DFT-PBEsol predicts that Li₂MnCl₄ (Fmmm) (ε_biax = +3% in the (001) plane, all other strains zero) has a net magnetic moment of 0.00 μB per atom. r2SCAN+rVV10 predicts that WReSe4 (P-6m2) (at 2 GPa) has a net magnetic moment of 0.14 μB per atom. DFT-PBE predicts that Co₇PtPd₆ (P4/mmm) has a net magnetic moment of 1.12 μB per atom. DFT (LDA) gives Fe₂AuGa (Fm3̄m) a net magnetic moment of 1.09 μB per atom. PBE+U predicts that Cd₂MnNb₂O₈ (C2/c) has a net magnetic moment of 0.00 μB per atom. DFT (r2SCAN) gives FeNiB₂ (Amm2) (uniaxial strain ε = -1% along [010]) a net magnetic moment of 0.35 μB per atom. DFT-PBEsol gives SrMnSO2 (P4/mmm) a net magnetic moment of 0.00 μB per atom. PBE+U gives GdOs₂AlC (Cmcm) a net magnetic moment of 1.44 μB per atom. DFT (LDA) gives VFe (Pm3̄m) a net magnetic moment of 0.34 μB per atom. Experimentally, it has a net moment of 0.41 μB/atom (roughly). DFT (r2SCAN) gives cubic BaFeO₃ (ε_biax = +1% in the (001) plane, all other strains zero) a net magnetic moment of 0.80 μB per atom. In the lab, unstrained BaFeO3 (cubic perovskite, Pm-3m) shows a saturation moment per atom of 0.7 μB (powder, in a saturating field, magnetisation). DFT-PBEsol gives MnCoF₂Cl₂ (Cmmm) a net magnetic moment of 0.33 μB per atom. hybrid DFT (HSE06) gives HfTi₂VO₈ (P2) (+1.6% biaxial strain parallel to (010)) a net magnetic moment of 0.08 μB per atom. PW91 gives HfZrMo₂O₈ (P2/m) a net magnetic moment of 0.33 μB per atom. AM05 predicts that Ni (Fm-3m) has a net magnetic moment of 0.60 μB per atom. In the lab, Ni (Fm-3m) shows a saturation moment per atom of 0.616 μB (fcc, ground state, T = 0). DFT-PBEsol gives NaMnO2 (P-1) (-3% biaxial strain in the (001) plane) a net magnetic moment of 0.00 μB per atom. DFT-PBEsol predicts that CoCu (P6̄m2) (uniaxial strain ε = -1.6% along [112̄0]) has a net magnetic moment of 0.83 μB per atom. DFT-PBE gives MnHfO₃ (R3c) (+1.5% biaxial strain parallel to (0001)) a net magnetic moment of 0.00 μB per atom. DFT-PBE predicts that V₆GaSn (Pm3̄) (opposite spins on successive (111) layers) has a net magnetic moment of 0.00 μB per atom. DFT-PBE gives Ba₂MnCoO₆ (P4/mmm) a net magnetic moment of 0.60 μB per atom. DFT-PBE predicts that Fe3Ge (Pm-3m) (-1.5% uniaxial strain along [110], other dimensions held) has a net magnetic moment of 1.56 μB per atom. Experimentally, unstrained Fe3Ge (cubic L1_2 (ε1), Pm-3m) has a saturation moment per atom of 1.65 μB (0 K). DFT-PBEsol predicts that FePt2Ni (Cmmm) (-1% biaxial strain in the (001) plane) has a net magnetic moment of 0.00 μB per atom. DFT (r2SCAN) predicts that Ca₂VSeO₆ (I4/m) has a net magnetic moment of 0.00 μB per atom. AM05 gives V3MoO6 (R3) a net magnetic moment of 0.31 μB per atom. DFT-PBE gives PtNi2Cu (P-6m2) a net magnetic moment of 0.33 μB per atom.